Computed values

PET-OMat-S (machine-learned potential) run on tetragonal BST50 in No. 123, (001) plane strained biaxially by -0.75% finished: volume = 12.6 Å³ per atom
GGA-PBE run on orthorhombic ScCoSi in No. 62 finished: volume = 14.6 Å³ per atom
r²SCAN run on B2 rhodium aluminide in No. 221, at 5 GPa finished: density of states within about 0.2 eV of the Fermi level = 0.229 states/eV per atom, mean Fermi velocity = 6.324 10⁵ m/s, melting point = 2934 K [expt.: RhAl (Pm-3m) at ambient pressure: melting point = 2333 K (phase-diagram study by thermal analysis)]
PET-OMat-S (machine-learned potential) run on tetragonal zinc selenide in No. 129 (remark: doubtful: it includes the strain energy of another functional's geometry) finished: energy relative to the zinc blende structure = 172.4 meV/atom